Calculated properties

| Crystal | Symmetry | experiment | Theory | Result |
|---|---|---|---|---|
| Ti2O3S | C2 | - | r2SCAN meta-GGA | theoretical smallest direct gap 0.91 eV |
| spinel Sc2ZnSe4 | - | band gap 1.35 eV (powder, diffuse reflectance) | HSE06 hybrid DFT | theoretical smallest direct gap 1.01 eV |
| monoclinic InF3·3H2O | Pc | - | HSE06 hybrid DFT | theoretical smallest direct gap 6.79 eV |
| monoclinic RhAlO3 | C2/m | - | HSE06 hybrid DFT | theoretical smallest direct gap 3.41 eV |
| Cs2ZnSiTe4 | P2/c | - | HSE06 hybrid DFT | theoretical smallest direct gap 2.10 eV |
| BiScO3 | C2/c | - | HSE06 hybrid DFT | theoretical smallest direct gap 4.16 eV; theoretical E_gap with SO coupling 3.71 eV; ρ 7.27 g/cm³; decomposition energy (negative if stable) 36 meV atom⁻¹ |
| wurtzite-derived Mg2SbN3 | Cmc21 | - | HSE06 hybrid DFT | theoretical smallest direct gap 2.01 eV |
| Na3HTe | P63/mmc | - | HSE06 hybrid DFT | theoretical smallest direct gap 3.47 eV |
| hexagonal NH4GaH3Br | P63mc | - | HSE06+D3 | theoretical smallest direct gap 5.49 eV; ρ 2.05 g/cm³; decomposition energy (negative if stable) 118 meV atom⁻¹ |
| monoclinic Al2ZnLi2O5 | P21 | - | DFT (PBEsol) | theoretical smallest direct gap 3.64 eV |
| tetragonal In3AgAs2Se2 | P-4m2 | - | HSE06 hybrid DFT | theoretical smallest direct gap 0.49 eV |
| tetragonal ZrPbBa2O6 | P4/mbm | - | HSE06 hybrid DFT | theoretical smallest direct gap 1.89 eV; theoretical E_gap with SO coupling 1.87 eV |
| triclinic bismuth tantalate | - | band gap 3.06 eV (powder, UV-vis diffuse reflectance) | HSE06 hybrid DFT | theoretical smallest direct gap 4.20 eV |
| rhombohedral LiNaF2 | R3m | - | HSE06 hybrid DFT | theoretical smallest direct gap 8.58 eV |
| tetragonal Cu2LiNaTe2 | P-4m2 | - | HSE06 hybrid DFT | theoretical smallest direct gap 1.72 eV; ρ 5.53 g/cm³ |
| hexagonal IrNaS2 | P63/mmc | - | HSE06 hybrid DFT | theoretical smallest direct gap 2.12 eV |
| orthorhombic AuKPo | Pmma | - | DFT (PBEsol) | theoretical smallest direct gap 1.02 eV |
| rhombohedral AuLi4N | R-3m | - | HSE06 hybrid DFT | theoretical smallest direct gap 0.55 eV |
| monoclinic BeLiN | P21/c | - | r2SCAN+rVV10 | theoretical smallest direct gap 3.42 eV |
| monoclinic C3SeCl | P2/c | - | HSE06 hybrid DFT | theoretical smallest direct gap 2.13 eV |
| MgAs2O4 | P42/mbc | - | r2SCAN meta-GGA | theoretical smallest direct gap 3.36 eV |
| γ-tin nitride | - | band gap 1.55 eV (γ, spinel), density 7.42 g/cm³ (γ, spinel) | HSE06 hybrid DFT | theoretical smallest direct gap 1.77 eV; ρ 7.51 g/cm³; decomposition energy (negative if stable) 236 meV atom⁻¹ |
| tetragonal silver aluminate | I-42d | - | HSE06 hybrid DFT | theoretical smallest direct gap 2.64 eV; ρ 5.43 g/cm³; decomposition energy (negative if stable) 46 meV atom⁻¹ |
| monoclinic Li2C3O6(OH)2 | C2/m | - | r2SCAN+D4 | theoretical smallest direct gap 3.93 eV |
| tetragonal Ba2OTe | P4/nmm | optical gap 3.0 eV (approximate value) | HSE06 hybrid DFT | theoretical smallest direct gap 2.61 eV |
| KPt2S3 | R-3m | - | HSE06 hybrid DFT | theoretical smallest direct gap 2.12 eV |
| rhombohedral InKS2 | R-3m | - | HSE06+D3 | theoretical smallest direct gap 3.42 eV; ρ 3.98 g/cm³; decomposition energy (negative if stable) -59 meV atom⁻¹ |
| cubic LaAgCs2Cl6 | Fm-3m | - | HSE06 hybrid DFT | theoretical smallest direct gap 5.47 eV |
| orthorhombic CdLi2SiS4 | Pmn21 | band gap 3.76 eV (orthorhombic) | HSE06 hybrid DFT | theoretical smallest direct gap 3.96 eV |
| trigonal HfSb2O6 | P3 | - | HSE06 hybrid DFT | theoretical smallest direct gap 3.06 eV |
| rhombohedral SnTi2SrO6 | R3m | - | HSE06 hybrid DFT | theoretical smallest direct gap 2.75 eV |
| orthorhombic Bi3TlO4Br2 | Amm2 | - | HSE06 hybrid DFT | theoretical smallest direct gap 2.91 eV |